Calculated properties

According to DFT (PBEsol), a Cd-for-Li substitution in LiAg<sub>3</sub>I<sub>4</sub> (space group P-43m) (1-in-4 replacement) (remark: doubtful: the moment doesn't fit the electron count, so bands are partly filled on this k-mesh) has a net spin moment of the cell of 0.746 μB and a largest spin moment on one atom of 0.190 μB. At the PBE0@PBE level, a sheet of SnGeS2 (space group Pmc21) (4 layers) shows a theoretical band gap of 1.32 eV. At the WC level, the (111) surface of L12 Cu3Au (space group Pm-3m) (6.4 Å film) (remark: doubtful: the k-mesh, or the interpolation on it, may be too coarse) shows a work function of 5.15 eV. According to DFT (PBE), La<sub>2</sub>SnS<sub>5</sub> (space group Pbam) (remark: doubtful) has a density of states within about 0.4 eV of the Fermi level of 0.076 states/eV per atom. According to DFT (PBE), neutral interstitial C in rock-salt InN (supercell of 32 atoms) (remark: doubtful) has a density of states within about 0.4 eV of the Fermi level of 0.130 states/eV per atom. At the PBE+D3(BJ) level, a sheet of BiSbTe3 (space group R3m) (1 layer) shows a cleavage energy of 0.47 J/m². According to PBE+D3(BJ), a neutral Zr vacancy in ZrTiS2Se2 (space group P-3m1) (24-atom cell) has a density of states within about 0.4 eV of the Fermi level of 0.508 states/eV per atom. At the LAK level, FeSi-type RuSi (space group P2<sub>1</sub>3) shows a theoretical widest gap near the Fermi level of 0.403 eV and a theoretical gap between filled and empty levels of 0.403 eV. In the lab, it shows a band gap of 0.31 eV (activated resistivity). At the DFT (PBE) level, the (0001) surface plane of akimotoite (MgSiO<sub>3</sub>) (space group R-3) (4.6 Å thick film) shows an ionization energy of 4.47 eV. According to DFT (PBE), an Al-for-C substitution in SiC<sub>2</sub>N<sub>4</sub> (space group Pn-3m) (1-in-8 replacement) (remark: doubtful: the moment doesn't fit the electron count, so bands are partly filled on this k-mesh) has a net spin moment of the cell of 0.900 μB and a largest spin moment on one atom of 0.192 μB. At the DFT (r2SCAN) level, a two-dimensional (2D) nanosheet of SnBiSbTe<sub>4</sub> (space group R3m) (1 ML) (remark: doubtful: it includes the strain energy of another functional's geometry) shows a formation energy of -0.21 eV per atom. According to DFT (r2SCAN), CdMg2ZnS3Se (space group Cm) has an electron effective mass of 0.22 electron masses.